LaAsSb [P4/nmm, No. 129]; r²SCAN; average volume per atom: 27.8 Å³/atom
HgBe3S3Te [R3m, No. 160]; GGA-PBEsol; average volume per atom: 18.4 Å³/atom
CsErCdTe3 [Cmcm, No. 63], +0.75% uniaxial strain along [001]; SevenNet-l3i5 (machine-learned potential); average volume per atom: 39.1 Å³/atom; vs expt.: unstrained CsErCdTe3 (Cmcm): volume 36.59 Å³/atom (293 K, diffraction)
RuCo3GeSi3 [R3, No. 146]; MACE-MPA-0 (machine-learned potential); average volume per atom: 11.8 Å³/atom
Cu3Sc3SiSe8 [P-4]; HSE; average volume per atom: 25.0 Å³/atom
SrCuCd2F8 [Cmmm, No. 65]; GGA-PBEsol; average volume per atom: 15.3 Å³/atom
RhCu4Al5 [C2/m, No. 12]; PET-OMAD-S (machine-learned potential); average volume per atom: 13.8 Å³/atom
fcc Rh, +1.2% uniaxial strain along [111]; r²SCAN; average volume per atom: 13.8 Å³/atom; vs expt.: unstrained Rh (Fm-3m): volume 13.75 Å³/atom (diffraction)
NpCo2 [Fd-3m]; PET-OMat-S (machine-learned potential); average volume per atom: 13.7 Å³/atom; vs expt.: volume 14.56 Å³/atom (diffraction)
MgCd3Ga5 [Fmm2]; GGA-PBEsol; average volume per atom: 19.1 Å³/atom
TiFeIr6 [P-6m2, No. 187]; r²SCAN (remark: not the ground state); average volume per atom: 14.0 Å³/atom
Pb4Sn3Se2Te5 [R3m, No. 160], -1.5% biaxial strain in the (0001) plane; PET-OMat-S (machine-learned potential); average volume per atom: 32.4 Å³/atom